First-principles data

Calculations on a (11-20) slab of C2 Sc1 Ta1 (R-3m) (4.8-Å-thick slab) with r²SCAN+SOC yield a work function of 3.9 eV.
With DFT (PBEsol), we obtain for gallium incorporated on the aluminum sublattice (site 5 of 8) in Al8 Mo1 Ti3 (Imm2) (12.5% Ga substitution) a lattice constant a of 3.883 Å, a lattice constant b of 3.922 Å, a lattice constant c of 24.06 Å, a mean distance from the doped site to its 12 nearest neighbours of 2.797 Å and a change in volume per atom of -0.592 %.
Calculations on a (110) slab of boron monophosphide (~11 Å thick, outermost P replaced by N) with DFT-LDA yield an electron affinity of 4.9 eV.
Calculations on a 2D form of Bi1 Sb3 Te6 (Cm) (2-layer) with PBE+D3(BJ) yield a theoretical band gap of 0.4 eV. Experiment gives bulk Bi1 Sb3 Te6 (alloy, R-3m) a band gap of 0.17 eV (FTIR absorption edge).
Calculations on a 2D form of S4 Ta1 W1 with revPBE yield a work function of 5.8 eV.
With HSE06@PBE, we obtain for nitrogen incorporated on the oxygen sublattice (3-fold site) in Al2 As2 O7 Rb2 (Imm2) (14.3% N substitution) (remark: doubtful) a theoretical widest gap near the Fermi level of 2.409 eV.
With PET-OMat-S+D3(BJ) (machine-learned potential), we obtain for a sheet of 3R-MoS2 (R3m) (2 layers) a cleavage energy of 0.5 J/m².
With DFT (r2SCAN), we obtain for the (001) surface of YNbO4 (P2/c) (10.6 Å film) (remark: doubtful: it includes the strain energy of another functional's geometry) a surface energy of 1.1 J/m².
Calculations on a neutral vacant nitrogen site (site 3 of 4) in Ge3 N8 Sn3 (C2) (28-atom cell, chemical potentials of the pure elements) with DFT (r2SCAN) (remark: doubtful: it includes the strain energy of another functional's geometry) yield a formation energy of 2.0 eV.
With DFT (PBE), we obtain for a neutral Cd vacancy (site 2 of 6) in Cd6SSe5 (Cm) (24-atom cell, from the pure elements) a formation energy of 3.4 eV.
Calculations on a 2D form of Bi1 Br6 In1 with DFT (PBE) yield an electron affinity of 4.4 eV.
Calculations on Ge1 S3 Se1 Sn1 (P1) with DFT (r2SCAN) yield a theoretical band gap of 2.3 eV.
With PET-OMat-S (machine-learned potential), we obtain for a (100) slab of As4 La1 Sr2 Ta1 (C2/m) (7.1-Å-thick slab) a surface energy of 0.9 J/m².
Calculations on a (11-20) slab of Cd3 Mg1 Se2 Te2 (P3m1) (4.5-Å-thick slab) with DFT (PBE) yield an electron affinity of 3.4 eV.
Calculations on Al2 Ga3 In1 Sb6 (P3m1) with revPBE (remark: doubtful: it includes the strain energy of another functional's geometry) yield a formation energy of -0.2 eV per atom.
Calculations on Cd1 I4 Rb2 (I4/mmm) with DFT (PBEsol) yield a formation energy of -1.3 eV per atom.
With DFT (r2SCAN), we obtain for the (11-20) surface of WSiC2 (R3m) (4.7 Å film) a density of states within about 0.2 eV of the Fermi level of 0.434 states/eV per atom.
Calculations on a 2D form of boron nitride (P-6m2) (4-layer) with HSE06@PBE (remark: doubtful) yield an electron affinity of 1.0 eV. As measured, BN (cubic, F-43m) has an electron affinity of -0.3 eV.
Calculations on a (010) slab of Ga1 In1 N2 (Pmc21) (17.7-Å-thick slab) with PBEsol+D3(BJ) yield an electron affinity of 4.8 eV.
With rev-vdW-DF2, we obtain for a 2D form of α-stannous selenide (1L) an electron affinity of 3.5 eV. In experiments on SnSe (orthorhombic (GeS-type, Pnma)), the electron affinity is 4.03 eV ((100) face, photoemission plus optical absorption).
Calculations on a 2D form of Mo1 S4 W1 (Cm) (1L) with DFT-LDA yield a theoretical band gap of 1.8 eV. Measurements on Mo1 S4 W1 (alloy, P63/mmc) find a band gap of 2.2 eV (1 layer, 300 K, scanning tunnelling spectroscopy).
Calculations on the (100) surface of InAl2As3 (I-4m2) (8.2 Å film) with PBE+D3(BJ) yield an electron affinity of 4.1 eV.
With SevenNet-l3i5+D3(BJ) (machine-learned potential), we obtain for Bi1 Sb1 Se3 (R3m) a bulk modulus of 39 GPa.
With DFT (PBE), we obtain for a (001) slab of indium metal (~13 Å thick, outermost In replaced by W) (remark: doubtful) a density of states within about 0.2 eV of the Fermi level of 0.872 states/eV per atom.
With DFT-LDA, we obtain for a 2D form of epsilon-gallium monoselenide (2-layer) an electron affinity of 4.4 eV. Measurements on GaSe (phase not stated) find an electron affinity of 3.35 eV.
Calculations on a neutral silicon antisite on the carbon site (site 3 of 4) in C4 Si3 Sn1 (P3m1) (-1.5% biaxial epitaxial strain on (0001) (ordered-phase indexing), 32-atom simulation cell) with PBE+D3(BJ) yield a theoretical widest gap near the Fermi level of 0.235 eV and a theoretical gap between filled and empty levels of 0.235 eV.
With DFT (PBE), we obtain for a (010) slab of Ge5 Si1 (Imm2) (H-terminated 18.1 Å slab) an electron affinity of 3.9 eV.
With GFN1-xTB (tight binding), we obtain for Ge2 Si1 Sn1 (Pm) a volume of 25 Å³ per atom.
Calculations on Cs substituting for Ba in BaCuZnAs2 (I-4m2) (1 in 5) with DFT (PBE) yield a lattice constant a of 4.160 Å, a lattice constant c of 13.08 Å, a mean distance from the doped site to its 20 nearest neighbours of 3.764 Å and a change in volume per atom of 2.094 %.
With DFT (PBEsol), we obtain for Al6PSb5 (Pm) a volume of 28 Å³ per atom.
Calculations on a 2D form of Br1 P1 Pt2 (R3m) (1L) with DFT (PBE) (remark: doubtful: it includes the strain energy of another functional's geometry) yield a formation energy of -0.2 eV per atom.
Calculations on a sheet of WMoSe4 (C2/m) (1 layer) with PBE0@PBE yield a theoretical smallest direct gap of 2.741 eV. In the lab, bulk WMoSe4 (alloy, P63/mmc) shows a smallest direct gap of 1.6 eV (80 K, reflectance).